[HSE] Pb3S2Se (I4/mmm): theoretical band gap = 0.82 eV
[PET-MAD-S 1.6+D3(BJ) (machine-learned potential)] LuRhF6 (R-3) (remark: without LO-TO splitting): top optical phonon = 587 cm-1
[DFT-LDA] Hf2SiC (P63/mmc), at the lattice parameters of Hf2SiN: density of states within about 0.2 eV of the Fermi level = 0.278 states/eV per atom
[PET-OMat-S (machine-learned potential)] BaAgSi (P63/mmc): energy of formation = -0.28 eV/atom
[rev-vdW-DF2] ReB2-type RuB2 (remark: doubtful: it includes the strain energy of another functional's geometry): energy of formation = -0.26 eV/atom
[evGW@r2SCAN] ScAlN2 (P3m1), -2.25% uniaxial strain along [11-20]: theoretical band gap = 4.84 eV
[GGA-PBEsol] Li7O2Cl3 (I4/mmm): elastic constant C33 = 83.38 GPa, elastic constant C44 = 32.22 GPa, Poisson's ratio (Hill average) = 0.227, longitudinal speed of sound in a polycrystal = 6.583 km/s, transverse speed of sound in a polycrystal = 3.915 km/s, elastic Debye temperature = 558.7 K
[PET-MAD-S 1.6 (machine-learned potential)] Ga3Al3P2As4 (P3m1): lowest optical phonon at the zone centre (negative if imaginary) = 41.55 cm⁻¹
[GGA-PBEsol] Cs2BaCd2O4 (C2/m) (remark: doubtful): hole mass (harmonic mean over directions) = 1.956 m_e
[r2SCAN+D3(BJ)] PtSSe (P3m1), at 6 gigapascals: lowest optical phonon at the zone centre (negative if imaginary) = 40.43 cm⁻¹
[MACE-MPA-0 (machine-learned potential)] L12 TiIr3, biaxially strained by +2% in the (111) plane: volume = 15.0 Å³/atom; vs lab value: unstrained TiIr3 (Pm-3m): volume 14.36 Å³/atom (diffraction)
[PBEsol+DMFT] Nb5Mn (P4/mmm): theoretical band gap = 0.00 eV